{"compound": "orthorhombic HgLi₂SiS₂Se₂", "space_group": "Fmm2", "method": "PBEsol", "volume per atom [Å3/atom]": 21.8}
{"compound": "orthorhombic MgScTiCSn", "space_group": "Pmmm", "system": "+1.5% strain applied along the [010] axis", "method": "SOGGA", "volume per atom [Å3/atom]": 16.6}
{"compound": "orthorhombic ZnTa₂O₆ (zinc tantalate)", "space_group": "Imm2", "method": "GAM", "volume per atom [Å3/atom]": 12.5, "observed": "ZnTa2O6 (Pbcn): volume = 11.32 Å³/atom (diffraction)"}
{"compound": "trigonal AlIn₃P₂As₂", "space_group": "P3m1", "method": "GFN1-xTB (tight binding)", "volume per atom [Å3/atom]": 25.4}
{"compound": "Ba4Ge3O10", "space_group": "I4/mmm", "system": "+0.75% uniaxial strain along [110]", "method": "LC-ωPBE", "volume per atom [Å3/atom]": 12.9}
{"compound": "orthorhombic Cr₂Cu₂SrBaAs₄", "space_group": "C222", "method": "r2SCAN", "volume per atom [Å3/atom]": 21.3}
{"compound": "tetragonal CuPtHf₄", "space_group": "P4/mmm", "method": "r²SCAN-L", "volume per atom [Å3/atom]": 19.1}
{"compound": "Cd2AlPN4", "space_group": "Pmn21", "method": "mBEEF", "volume per atom [Å3/atom]": 12.1}
{"compound": "monoclinic WLuO₄", "space_group": "P2/c", "system": "(010) in-plane biaxial strain of +0.8%", "method": "r2SCAN", "volume per atom [Å3/atom]": 11.9}
{"compound": "trigonal Bi₄Sb₂S₃", "space_group": "P3̄m1", "method": "r²SCAN+D3(BJ)", "volume per atom [Å3/atom]": 28.4}
{"compound": "BeHg3Te4", "space_group": "P-43m", "method": "r2SCAN", "volume per atom [Å3/atom]": 31.8}
{"compound": "Y4PAsBi2", "space_group": "P2/m", "method": "PBEsol", "volume per atom [Å3/atom]": 26.3}
{"compound": "tetragonal Pb₅SSe₃Te", "space_group": "I4mm", "system": "-2.25% strain applied along the [001] axis", "method": "HSE06", "volume per atom [Å3/atom]": 29.7}
{"compound": "tetragonal ZrCu₂MgTe₄", "space_group": "I4̄2m", "method": "PET-OMat-S (machine-learned potential)", "volume per atom [Å3/atom]": 30.6}
{"compound": "tetragonal AlGa₂As₃", "space_group": "I4̄m2", "system": "(001) in-plane biaxial strain of +2%", "method": "PBEsol", "volume per atom [Å3/atom]": 23.2}
{"compound": "monoclinic ScLaNa₂SeS₃", "space_group": "Pm", "system": "(010) in-plane biaxial strain of +2%", "method": "PBEsol", "volume per atom [Å3/atom]": 23.7}